Simulation summary

Task: estimate the HSE06 result for Y4AsC2Se [P2/m, no. 10].
Answer: incompressibility 102 GPa

Task: estimate the PBEsol result for MnFePtCo [Imm2, no. 44] (uniaxial ε_[100] = -3.6%, ε_⊥ = 0).
Answer: mean nearest-neighbor separation 2.489 angstrom, smallest first-neighbour distance of cobalt 2.472 angstrom and d_max from Co to its first coordination shell 2.611 angstrom

Q: What does LDA give for cassiterite (SnO2) ((100) biaxial strain, ε = -1.5%)?
A: The reciprocal of the direction-averaged inverse hole effective mass is 1.484 m₀, the E_strained − E_unstrained is 3.467 meV atom⁻¹ and the ⟨σ_∥⟩ (tension positive) is -3.063 GPa.

Q: What does r²SCAN give for BaSrSc4O8 [P-31m, no. 162]?
A: The average volume per atom is 16.7 Å^3/atom.

Q: What does r2SCAN0+SOC give for AuTaF6 [P42/mcm]?
A: The theoretical E_gap is 4.21 eV.

Task: estimate the PET-OMat-S (machine-learned potential) result for TiNbBi [P4/nmm] (remark: without LO-TO splitting).
Answer: top zone-centre optical mode 237 cm-1

Task: estimate the r²SCAN result for TaTi2Mo3 [I4/mmm, no. 139].
Answer: ΔE_f -0.07 eV per atom

Q: What does PBEsol give for HZn2PS5 [P-1, no. 2] (remark: doubtful)?
A: The electron effective mass m* is 1.77 m₀.

Task: estimate the LDA result for In4NP2Sb [Pm, no. 6] (remark: doubtful: it includes the strain energy of another functional's geometry).
Answer: ΔE_f -0.03 eV per atom

Task: estimate the HISS+SOC result for W5VN6 [P3m1, no. 156].
Answer: average volume per atom 11.2 Å^3/atom

Q: What does r²SCAN give for Ti3Pt3Ge2Si [Imm2, no. 44] ((001) biaxial strain, ε = +1.6%)?
A: The lattice parameter a is 4.253 angstrom, the b-axis lattice constant is 12.77 angstrom, the unit-cell edge length c is 5.815 angstrom, the ρ_calc is 9.488 g/cm^3, the mean nearest-neighbor separation is 2.550 angstrom and the smallest first-neighbour distance of platinum is 2.524 angstrom.

Task: estimate the r2SCAN+D3(BJ) result for C32H22CuN8O4S4 [P1] (at 4 GPa).
Answer: magnetic moment 0.01 μB/atom

Task: estimate the GW (G0W0@PBE) result for BaPb3 [Pm-3m, no. 221].
Answer: theoretical E_gap 0.00 eV
Experimentally, BaPb3 (R-3m) has a band gap of 0 eV (a metal, no gap).

Q: What does r2SCAN+SOC give for IrCu5 [R32, no. 155] ((10-10) biaxial strain, ε = -2.25%)?
A: The density of electronic states g(E) within roughly 0.2 eV on either side of the Fermi level is 0.467 states/eV per atom, the E_strained − E_unstrained is 9.468 meV atom⁻¹ and the ⟨σ_∥⟩ (tension positive) is -5.271 GPa.

Q: What does HSE06 give for SrSbO3 [C2/m] (on the lattice of SrBiO3)?
A: The theoretical E_gap is 1.79 eV.

Task: estimate the PET-OMAD-S (machine-learned potential) result for Ba5Ga5Si [P-6m2, no. 187].
Answer: minimum optical phonon frequency ω_min at the Γ point (imaginary modes negative) 45.32 cm-1

Q: What does vdW-DF-cx give for C5H4Br2OS2 [C2/c, no. 15] (external pressure of 3 GPa)?
A: The electron effective mass m* is 0.94 m₀.

Task: estimate the BLYP result for InMn2Rh3 [P4/mmm] (+0.8% uniaxial strain along [001]).
Answer: density of electronic states g(E) within roughly 0.2 eV on either side of the Fermi level 0.633 states/eV per atom, spin polarization near the Fermi level 71.23 % and largest on-site spin moment 3.411 Bohr magnetons

Q: What does LDA give for In3GaSe3S [Cm] (+1% biaxial strain in the (100) plane)?
A: The electron effective mass m* is 0.09 m₀.

Q: What does LDA give for Li8SnPbO8 [Amm2, no. 38]?
A: The theoretical E_gap is 1.96 eV.

Q: What does PET-OMat-S (machine-learned potential) give for BaCu3O4 [Cmmm] (-1.5% uniaxial strain along [100])?
A: The average volume per atom is 15.5 Å^3/atom.
As measured, unstrained BaCu3O4 (Cmmm) has a volume of 14.97 Å³/atom (diffraction).

Task: estimate the rVV10 result for XeC2O4F2 [C2/m, no. 12] (external pressure of 1.5 GPa) (remark: doubtful).
Answer: reciprocal of the direction-averaged inverse hole effective mass 3.468 m₀

Task: estimate the HSE06 result for CaPbSeO6 [P312, no. 149].
Answer: ΔE_f -1.26 eV per atom

Q: What does rev-vdW-DF2 give for CTe2 [P-3m1, no. 164]?
A: The average volume per atom is 20.9 Å^3/atom.

Task: estimate the HSE06 result for YSbS [Pmmn] (on the lattice of YAsS).
Answer: density of electronic states g(E) within roughly 0.4 eV on either side of the Fermi level 0.054 states/eV per atom

Q: What does HSE06 give for HoFe3B2 [P6/mmm, no. 191]?
A: The theoretical E_gap is 0.00 eV.

Task: estimate the r²SCAN result for HfMn3Ga8 [P3m1, no. 156] (external pressure of 6 GPa).
Answer: unit-cell edge length c 8.107 angstrom, ρ_calc 8.198 g/cm^3, mean nearest-neighbor separation 2.610 angstrom, smallest first-neighbour distance of manganese 2.881 angstrom and change in cell volume -6.152 %

Task: estimate the PBEsol result for Mg6Co2Ag [P-3m1, no. 164].
Answer: density of electronic states g(E) within roughly 0.2 eV on either side of the Fermi level 0.604 states/eV per atom, spin polarization near the Fermi level -3.98 %, modulus of rigidity (Hill average) 28.08 GPa, Hill-averaged Young's modulus 73.65 GPa, C11 123.8 GPa and C12 45.55 GPa

Q: What does HSE06 give for C3H6MoN2O6 [P21/m, no. 11] (external pressure of 1.5 GPa)?
A: The theoretical minimum direct band gap is 4.058 eV.

Q: What does rigid-ion Morse (force field) give for MgGeO3 [Pbca] (-0.75% biaxial strain in the (001) plane)?
A: The E_strained − E_unstrained is 0.714 meV atom⁻¹ and the ⟨σ_∥⟩ (tension positive) is -1.287 GPa.

Task: estimate the rVV10 result for C16H10HgN4O2 [P-1].
Answer: incompressibility 19 GPa

Task: estimate the rVV10 result for GeH3BCl5NSi [P21/m, no. 11] (external pressure of 1 GPa).
Answer: electron effective mass m* 2.03 m₀